DFT results

YMoN3 (space group Pmc2_1, orthorhombic), (010) facet, 11.8 Å thick film
functional: HSE12s
calculated band gap: 2.1 eV

BaAl2B2O7 (space group R32)
functional: DFT-HSE06
calculated band gap: 6.4 eV
measured: optical gap 6.19 eV